Calculated properties

formula & symmetry & case & expt. & theory & remark & result \\
\hline
KCrS2 & R-3m & - & ordered moment 3.04 μB (powder, for Cr, neutron diffraction) & DFT-r2SCAN & - & single-crystal elastic constant C44 37.44 GPa; largest atomic spin magnetic moment 2.848 Bohr magnetons; Hill-averaged Poisson ratio 0.236; isotropic aggregate V$_{P}$ 6.002 km/s; isotropic aggregate V$_{S}$ 3.528 km/s; Debye temperature derived from elastic moduli 426.0 K \\
trigonal ZnCu$_{2}$SiO$_{4}$ & P$\bar{3}$m1, trigonal & - & - & DFT-PBE & - & density of states N(E) averaged over approximately E$_{F}$ ± 0.2 eV 0.328 states/eV per atom; spin polarisation of the electronic states near the Fermi level -26.00 %; largest atomic spin magnetic moment 0.109 Bohr magnetons \\
GeSi7 & Pmm2 & +4.5% shear strain between [100] and [010] & - & Tersoff (force field) & - & strain-induced change in total energy 4.567 meV/atom; σ$_{shear}$ 1.595 GPa \\
orthorhombic ordered Zr$_{0.5}$Ti$_{0.5}$Si$_{0.5}$Ge$_{0.5}$ & Pmmm, orthorhombic & +3% uniaxial strain along [001] & - & SCAN & - & density of states N(E) averaged over approximately E$_{F}$ ± 0.2 eV 0.424 states/eV per atom; mean Fermi speed 4.141 10⁵ m/s \\
orthorhombic VTa$_{2}$CN$_{2}$ & Amm2, orthorhombic & - & - & PET-MAD-S 1.6 (machine-learned potential) & - & formation energy -0.98 eV/atom \\
cubic Li$_{3}$Sb & - & -2.4% biaxial strain in the (111) plane & Li3Sb (Fm-3m): smallest direct gap 3.1 eV (film, optical) & GW (G0W0@PBEsol) & - & computed lowest direct bandgap 3.161 eV \\
C40 CrSi$_{2}$ & - & - & highest zone-centre phonon 456 cm⁻¹ (single crystal, 295 K, circularly polarised Raman) & PET-OMat-S+D3(BJ) (machine-learned potential) & without LO-TO splitting & highest phonon wavenumber at q = 0 (without LO–TO splitting) 489 cm-1 \\
HfZrTiN3 & P-6m2 & -1% biaxial strain in the (0001) plane & - & DFT-PBE & - & density of states N(E) averaged over approximately E$_{F}$ ± 0.4 eV 0.312 states/eV per atom; strain-induced change in total energy 4.441 meV/atom; ⟨σ$_{∥}$⟩ (tension positive) -6.163 GPa \\
K2BiSbTe4 & C2/m & - & - & DFT-r2SCAN & doubtful: it includes the strain energy of another functional's geometry & formation energy -0.67 eV/atom \\
trigonal Al$_{3}$Pt$_{2}$ & P$\bar{3}$m1, trigonal & -0.8% biaxial strain in the (0001) plane & - & DFT-PBEsol & - & density of states N(E) averaged over approximately E$_{F}$ ± 0.2 eV 0.171 states/eV per atom; strain-induced change in total energy 2.035 meV/atom; ⟨σ$_{∥}$⟩ (tension positive) -2.437 GPa \\
tetragonal ordered Sc$_{0.8}$Al$_{0.2}$N & I4/mmm, tetragonal & - & - & DFT-PBEsol & - & volume per atom 10.7 Å³ per atom \\
tetragonal CuCs$_{3}$F$_{5}$ & P4/mbm, tetragonal & - & - & MACE-MPA-0 (machine-learned potential) & - & Voigt–Reuss–Hill shear modulus 5.46 GPa; Young's modulus E in the Hill approximation 15.05 GPa; single-crystal elastic constant C11 33.78 GPa; single-crystal elastic constant C12 15.27 GPa; single-crystal elastic constant C13 13.69 GPa; single-crystal elastic constant C33 31.70 GPa \\
tetragonal NiCuSrAs$_{2}$ & I$\bar{4}$m2, tetragonal & -3% uniaxial strain along [100] & - & DFT-PBEsol & - & c lattice constant 10.73 angstrom; volumetric mass density 6.791 g cm⁻³; average nearest-neighbor distance 2.538 angstrom; shortest bond length from As to its first coordination sphere 2.370 angstrom; distance from As to its farthest first-shell neighbor 2.397 angstrom; average strain perpendicular to the loading direction 1.632 % \\
orthorhombic Al$_{5}$Cu$_{4}$Ag$_{3}$ & Cmm2, orthorhombic & at 20 GPa & - & DFT-PBEsol & - & density of states N(E) averaged over approximately E$_{F}$ ± 0.4 eV 0.266 states/eV per atom \\
rhombohedral MnCuS$_{2}$ & R$\bar{3}$m, rhombohedral & on the lattice of CuMnSe2 & - & DFT-PBEsol & - & density of states N(E) averaged over approximately E$_{F}$ ± 0.2 eV 0.338 states/eV per atom; mean Fermi speed 5.412 10⁵ m/s; spin polarisation of the electronic states near the Fermi level 99.71 %; largest atomic spin magnetic moment 4.482 Bohr magnetons \\
BaSrSbCl & P4/mmm & - & - & DFT-PBEsol & without LO-TO splitting & highest phonon wavenumber at q = 0 (without LO–TO splitting) 133 cm-1 \\
rhombohedral ordered Mg$_{0.2}$Cd$_{0.2}$Zn$_{0.6}$Se & R3m, rhombohedral & - & - & DFT-PBEsol & - & directional harmonic mean hole mass ⟨1/m$_{h}$*⟩⁻¹ 0.314 m_e \\
LiInTe2 & P3m1 & +1.5% biaxial strain in the (0001) plane & - & DFT-PBEsol & without LO-TO splitting & highest phonon wavenumber at q = 0 (without LO–TO splitting) 355 cm-1 \\
Sc3Ga2N5 & I4/mmm & - & - & LAK & - & computed lowest direct bandgap 0.886 eV \\
rhombohedral ordered Ga$_{0.6}$Al$_{0.4}$P$_{0.2}$As$_{0.8}$ & R3m, rhombohedral & - & - & GFN1-xTB (tight binding) & - & volume per atom 22.8 Å³ per atom \\
orthorhombic ordered InSe$_{0.125}$S$_{0.125}$Te$_{0.75}$ & Cmm2, orthorhombic & +1.5% uniaxial strain along [010] & - & DFT-PBE & - & strain-induced change in total energy 0.556 meV/atom; uniaxial stress σ (positive in tension) 0.389 GPa \\
cubic AuCs & Pm$\bar{3}$m, cubic & -0.75% uniaxial strain along [111] & unstrained AuCs (Pm-3m): band gap 2.5 eV & DFT-PBE & - & computed electronic band gap 1.03 eV \\
cubic PbGaV$_{6}$ & Pm$\bar{3}$, cubic & - & - & SCAN & - & net magnetization 0.29 μ_B/atom \\
cubic PdSi & P2$_{1}$3, cubic & - & PdSi (Pnma): formation enthalpy -54 kJ/mol & vdW-DF-C09 & - & formation energy -0.43 eV/atom \\
tetragonal IrScSi$_{3}$ & I4mm, tetragonal & +4.5% uniaxial strain along [110], other dimensions held & - & DFT-PBE & - & density of states N(E) averaged over approximately E$_{F}$ ± 0.2 eV 0.310 states/eV per atom; strain-induced change in total energy 15.88 meV/atom; uniaxial stress σ (positive in tension) 6.689 GPa \\
zinc-blende GaBi & F-43m & - & - & PET-OMat-S (machine-learned potential) & - & bulk modulus B 36 GPa \\
Ag2TaNbO6 & R3 & - & - & DFT (LDA) & - & computed lowest direct bandgap 2.073 eV \\
cubic AlF$_{3}$ & - & started as R32 & AlF3 (R-3c): band gap 11.0 eV (approximate value) & PW91 & - & computed lowest direct bandgap 8.294 eV \\
LaH2F & P6/mmm & -3% uniaxial strain along [11-20], other dimensions held & - & DFT-PBEsol & - & static dielectric constant 17.0 \\
B2 PdCu & - & +2% biaxial strain in the (001) plane & - & MEAM (force field) & - & strain-induced change in total energy 1.566 meV/atom; ⟨σ$_{∥}$⟩ (tension positive) 1.119 GPa \\
cubic VTiLa$_{2}$O$_{6}$ & Fm$\bar{3}$m, cubic & - & - & DFT-PBEsol & doubtful & volume per atom 11.7 Å³ per atom \\
AlB7N6As2 & Pm & on the lattice of AlB7N6P2 & - & optB88-vdW & - & density of states N(E) averaged over approximately E$_{F}$ ± 0.4 eV 0.125 states/eV per atom \\